DFT results

Ta2V3Mn (R-3m) / r²SCAN / volume: 14 Å³ per atom
Sr3HgIn (Cmcm) / r²SCAN / volume: 37 Å³ per atom
Ga8 Y3 Zn3 (Immm) / r²SCAN / volume: 18 Å³ per atom
Ba1 K2 O4 Os1 (I-4m2) / r²SCAN / volume: 18 Å³ per atom
barium diphosphate (P1) / r²SCAN / volume: 15 Å³ per atom [expt.: Ba2P2O7 (Pnma): volume = 16.33 Å³/atom (298 K, diffraction)]
As2 Si2 Ti1 V1 (P4mm) / r²SCAN / volume: 15 Å³ per atom
Hf1 Rh1 Zr1 (P4/nmm) / r²SCAN / volume: 19 Å³ per atom
Fr1 H4 K3 (I4/mmm) / r2SCAN+rVV10 / volume: 26 Å³ per atom